Simulation summary

PdH (Fm-3m) by SCAN -> lattice constant a 4.087 Å [experiment: a = 4.11 Å (β, NaCl type, extrapolated to stoichiometric PdH)]
Al2Mo3O12 (P21/c) by r2SCANh -> formation energy -2.44 eV per atom
rocksalt barium monoselenide (Fm-3m) by r2SCAN+D4 -> bulk modulus 40 GPa [experiment: bulk modulus 43.4 GPa]
C15 TaV2 (Fd-3m) by vdW-DF2 -> net magnetic moment 0.00 μB per atom